Relaxed structures from a DFT study of interstitial Ta in As2Se3 (C2/m)

They can include metastable forms and reference structures, such as a clean host or a free molecule. Learned potentials proposed many of the starting structures, and made any amorphous part.

A periodic cell (As20Se30Ta, charge +5), relaxed in HSE06:
51
Lattice="-0.8078 0 9.4708 6.8407 -9.333 0.0162 6.8407 9.333 0.0162" pbc="T T T"
Se 5.058 -1.838 0.127
Se 8.812 1.942 0.104
Se 4.993 5.512 0.205
Se 5.111 -5.582 0.368
Se 11.908 -0.057 0.423
As 2.728 -1.874 1.025
As 9.529 -3.765 1.108
As 2.444 1.94 1.207
As 9.624 0.018 1.487
As 9.707 3.748 1.508
Se 7.203 -7.521 2.607
Se 7.076 -0.053 2.72
Se 7.087 3.723 2.693
Se 7.139 7.36 2.736
Se 7.039 -3.72 2.815
Se 3.4 -0.092 3.301
Se 10.205 1.822 3.345
Se 3.358 3.716 3.306
Se 3.472 -3.81 3.431
Se 10.292 -1.85 3.431
As 1.14 -0.109 4.086
As 7.922 1.852 4.08
As 7.937 -5.59 4.155
As 7.966 -1.87 4.158
As 7.966 5.538 4.164
As 4.203 1.811 4.677
As 4.497 5.987 5.13
As 4.409 -2.304 5.18
As 4.763 -5.768 5.508
As 11.583 0.084 5.528
Se 2.441 1.736 6.279
Se 9.279 -3.678 6.352
Se 2.36 -1.96 6.411
Se 5.524 -0.217 6.423
Se 9.372 0.031 6.509
Se 9.374 3.613 6.485
Se 5.578 3.805 6.592
Se 5.651 -3.851 6.67
Se 5.682 7.518 6.662
Se 5.749 -7.505 6.984
As 6.069 1.776 7.761
Ta 3.511 -0.121 7.899
As 3.447 3.94 7.88
As 3.324 -3.978 8.142
As 10.191 -1.729 8.217
As 10.354 1.815 8.32
Se 1.105 -0.001 9.067
Se 7.738 -5.603 9.222
Se 7.896 -1.869 9.233
Se 7.889 5.528 9.266
Se 4.404 1.693 9.474

A periodic cell (As20Se30Ta, charge +4, net moment 1 μB), relaxed in HSE06:
51
Lattice="-0.8078 0 9.4708 6.8407 -9.333 0.0162 6.8407 9.333 0.0162" pbc="T T T"
Se 5.095 5.574 0.222
Se 11.886 -0.12 0.32
Se 5.047 1.933 0.312
Se 4.916 -5.595 0.409
Se 4.918 -1.94 0.412
As 2.728 -1.517 1.224
As 9.564 3.325 1.246
As 9.536 -3.758 1.301
As 9.519 -0.216 1.326
As 2.688 2.028 1.305
Ta 8.172 5.574 1.872
Se 7.021 -7.402 2.504
Se 7.021 -0.123 2.509
Se 7.096 -3.765 2.561
Se 6.757 3.693 2.818
Se 6.753 7.454 2.808
Se 3.273 -0.084 3.099
Se 10.115 1.893 3.121
Se 3.35 3.639 3.25
Se 10.19 -1.838 3.26
Se 3.346 -3.758 3.353
As 0.984 0.031 3.86
As 7.827 1.779 3.886
As 7.907 -5.628 3.97
As 7.908 -1.903 3.969
As 8.594 5.575 5.132
As 4.918 1.826 5.436
As 4.9 5.571 5.371
As 4.979 -5.606 5.524
As 4.981 -1.912 5.523
As 11.76 -0.012 5.455
Se 9.515 -3.764 6.278
Se 2.66 -1.834 6.277
Se 9.513 0.032 6.318
Se 2.673 1.779 6.311
Se 9.495 3.647 6.29
Se 5.844 -7.489 6.837
Se 5.856 -0.031 6.83
Se 5.836 3.694 6.75
Se 5.827 7.451 6.762
Se 5.861 -3.759 6.912
As 10.254 -1.981 8.13
As 3.406 3.799 8.109
As 3.397 0.266 8.19
As 10.227 1.547 8.207
As 3.313 -3.764 8.369
Se 7.68 5.565 8.879
Se 1.045 0.082 9.102
Se 7.873 1.725 9.126
Se 7.902 -5.548 9.173
Se 7.899 -1.976 9.182

A periodic cell (As20Se30Ta, charge +5), relaxed in DD-RSH-CAM:
51
Lattice="-0.8078 0 9.4708 6.8407 -9.333 0.0162 6.8407 9.333 0.0162" pbc="T T T"
Se 5.051 -1.832 0.126
Se 8.81 1.935 0.088
Se 4.985 5.517 0.214
Se 5.117 -5.584 0.359
Se 11.917 -0.057 0.42
As 2.701 -1.883 1.045
As 9.512 -3.747 1.135
As 2.457 1.944 1.231
As 9.622 -0.007 1.496
As 9.694 3.756 1.501
Se 7.21 -7.519 2.62
Se 7.081 -0.052 2.709
Se 7.086 3.718 2.684
Se 7.14 7.367 2.734
Se 7.027 -3.723 2.814
Se 3.418 -0.086 3.3
Se 3.377 3.716 3.302
Se 3.481 -3.81 3.419
Se 10.301 -1.861 3.398
Se 10.206 1.821 3.363
As 1.157 -0.109 4.1
As 7.917 1.851 4.087
As 7.951 -5.579 4.175
As 7.976 -1.871 4.151
As 7.972 5.537 4.156
As 4.249 1.822 4.7
As 4.413 -2.283 5.172
As 4.494 5.96 5.157
As 4.762 -5.763 5.485
As 11.59 0.072 5.511
Se 2.435 1.741 6.267
Se 9.254 -3.679 6.355
Se 2.347 -1.961 6.402
Se 5.54 -0.211 6.424
Se 9.374 0.023 6.493
Se 9.372 3.617 6.472
Se 5.576 3.805 6.563
Se 5.643 -3.843 6.675
Se 5.678 7.504 6.69
Se 5.754 -7.507 6.965
As 6.079 1.79 7.763
Ta 3.497 -0.13 7.905
As 3.412 3.918 7.904
As 3.332 -3.974 8.138
As 10.2 -1.736 8.223
As 10.35 1.812 8.306
Se 1.101 0 9.075
Se 7.754 -5.605 9.212
Se 7.878 -1.86 9.245
Se 7.871 5.523 9.268
Se 4.392 1.716 9.467

A periodic cell (As20Se30Ta, charge +4, net moment 1 μB), relaxed in DD-RSH-CAM with forces of up to 0.16 eV/Å left:
51
Lattice="-0.8078 0 9.4708 6.8407 -9.333 0.0162 6.8407 9.333 0.0162" pbc="T T T"
Se 5.086 5.575 0.22
Se 11.896 -0.118 0.32
Se 5.051 1.939 0.302
Se 4.932 -5.607 0.399
Se 4.932 -1.934 0.395
As 2.733 -1.52 1.228
As 9.568 3.329 1.248
As 9.533 -3.758 1.307
As 9.508 -0.202 1.322
As 2.679 2.009 1.302
Ta 8.182 5.579 1.868
Se 7.021 -7.4 2.509
Se 7.026 -0.13 2.521
Se 7.08 -3.766 2.579
Se 6.76 3.708 2.818
Se 6.749 7.448 2.807
Se 3.284 -0.078 3.108
Se 10.131 1.883 3.127
Se 10.197 -1.841 3.265
Se 3.362 3.642 3.259
Se 3.366 -3.756 3.353
As 0.984 0.028 3.864
As 7.831 1.785 3.888
As 7.913 -5.624 3.985
As 7.912 -1.914 3.988
As 8.601 5.574 5.12
As 11.763 -0.02 5.446
As 4.922 1.839 5.42
As 4.875 5.569 5.362
As 4.975 -5.609 5.515
As 4.979 -1.909 5.521
Se 9.485 -3.763 6.276
Se 2.651 -1.831 6.288
Se 9.511 0.029 6.306
Se 2.68 1.779 6.305
Se 9.483 3.641 6.298
Se 5.839 3.7 6.744
Se 5.842 -7.486 6.848
Se 5.85 -0.028 6.838
Se 5.821 7.444 6.761
Se 5.851 -3.762 6.926
As 10.247 -1.971 8.123
As 3.398 3.795 8.101
As 3.418 0.25 8.188
As 10.244 1.56 8.208
As 3.317 -3.764 8.344
Se 7.673 5.567 8.883
Se 1.043 0.073 9.102
Se 7.869 1.731 9.129
Se 7.891 -5.555 9.173
Se 7.884 -1.974 9.182

A periodic cell (As20Se30Ta, charge +4, net moment 1 μB), relaxed in r2SCAN+rVV10 with forces of up to 0.11 eV/Å left:
51
Lattice="-0.8078 0 9.4708 6.8407 -9.333 0.0162 6.8407 9.333 0.0162" pbc="T T T"
Se 5.013 -5.723 0.394
Se 11.852 -0.097 0.368
Se 5 1.928 0.401
Se 5.003 5.635 0.356
Se 5.212 -1.891 0.626
As 2.697 -1.895 1.149
As 2.6 2.112 1.29
As 9.452 3.435 1.306
As 9.473 -3.673 1.401
As 9.467 -0.1 1.396
Se 7.004 3.715 2.646
Se 7.002 7.437 2.564
Se 7 -7.497 2.655
Se 7.01 -3.775 2.746
Se 7.028 -0.013 2.728
Se 3.385 -3.831 3.201
Se 10.216 -1.897 3.246
Se 3.378 0.038 3.192
Se 10.2 1.895 3.218
Se 3.346 3.643 3.19
As 1.035 -0.04 3.964
As 7.877 5.585 3.985
As 7.938 -5.629 4.085
As 7.975 -1.896 4.132
As 7.941 1.847 4.075
As 4.274 -1.892 4.374
As 11.824 -0.044 5.526
As 4.979 5.574 5.511
As 5.059 -5.678 5.613
As 5.065 1.891 5.612
Se 2.664 -1.888 6.133
Se 9.527 -3.813 6.258
Se 9.536 0.018 6.265
Se 2.755 1.796 6.369
Se 9.589 3.741 6.389
Se 6.125 -3.756 6.716
Se 6.135 -0.026 6.715
Se 5.834 7.432 6.918
Se 5.879 -7.591 6.985
Se 5.881 3.792 6.99
Ta 4.684 -1.888 7.633
As 10.209 -1.892 8.223
As 10.224 1.666 8.207
As 3.37 3.873 8.187
As 3.298 -4.136 8.26
As 3.297 0.346 8.261
Se 1.077 -0.065 9.087
Se 7.914 5.589 9.102
Se 7.814 -5.533 9.181
Se 7.812 1.752 9.181
Se 7.796 -1.891 9.26
